formula & space group & case & measured & functional & remark & result \\
\hline
Mg1 Se2 Zn1 & P3m1 & - & - & PBEsol & - & wavenumber of the lowest-lying optical phonon at the Brillouin zone centre (negative if imaginary) 49.18 cm⁻¹; mean high-frequency relative permittivity 5.978; coefficient of linear expansion at 300 K averaged over the three principal axes 5.356 ×10⁻⁶ K⁻¹; linear thermal expansion coefficient perpendicular to the c axis at 300 K 7.396 ×10⁻⁶ K⁻¹; c-axis coefficient of thermal expansion (CTE) at 300 K 1.277 ×10⁻⁶ K⁻¹; Gruneisen gamma at 300 K 0.555 \\
Ge (germanium) & - & (001) in-plane biaxial strain of -1.5% & unstrained Ge (Fd-3m): volume 22.63 Å³/atom (298 K, diffraction) & PW91 & - & V/N 23.4 Å3/atom \\
TiSi2C3 & I-4m2 & +1% biaxial strain in the (001) plane & - & PBEsol & - & elastic strain energy 2.175 meV/atom; mean in-plane stress σ∥ (positive = tensile) 3.275 GPa \\
Se1 Te1 Zn2 & P-4m2 & (001) in-plane biaxial strain of -1.2% & - & PBEsol & - & polycrystalline shear wave velocity 2.143 km/s; elastic-constant Debye temperature TD 244.7 K \\
cubic niobium monocarbide & - & at 5 GPa & NbC (B1, Fm-3m) at ambient pressure: shear modulus 188 GPa (300 K); NbC (Fm-3m) at ambient pressure: Young's modulus 580 GPa; NbC (rock salt, Fm-3m) at ambient pressure: C11 620 GPa (single crystal), C12 200 GPa (single crystal) & PBEsol & - & mean density of states in a window of roughly ±0.2 eV centred on EF 0.355 states/eV per atom; ⟨vF⟩ 8.307 10⁵ m/s; G_Hill 221.8 GPa; Hill-averaged Young's modulus 547.4 GPa; elastic tensor component C11 766.3 GPa; elastic tensor component C12 131.0 GPa \\
epsilon-TiH2 & I4/mmm & - & formation enthalpy -144.3 kJ/mol (298.15 K) & PBEsol & - & ΔEf -0.61 eV atom⁻¹ \\
TiMoN & P3m1 & - & - & PBE & - & mean density of states in a window of roughly ±0.2 eV centred on EF 0.432 states/eV per atom; ⟨vF⟩ 4.720 10⁵ m/s \\
ZrHfC2 & P4/mmm & - & - & PBEsol & without LO-TO splitting & highest optical phonon frequency at Γ 563 cm⁻¹ \\
rock salt barium sulphide & Fm-3m & at 1.5 GPa & BaS (Fm-3m) at ambient pressure: band gap 3.81 eV (an indirect gap, at an unstated temperature) & GW (G₀W₀@PBE) & - & computed band gap 3.43 eV \\
Ga3AlAs4 & I-42m & - & - & PET-OMAD-S (machine-learned potential) & - & V/N 22.8 Å3/atom \\
Ba & Im-3m & +2.4% uniaxial strain along [111] & unstrained Ba (Im-3m): volume 62.50 Å³/atom (5 K, diffraction) & r2SCAN & - & V/N 66.5 Å3/atom \\
Al1 B3 N4 & P-43m & - & - & PET-OMAD-S (machine-learned potential) & - & B0 304 GPa \\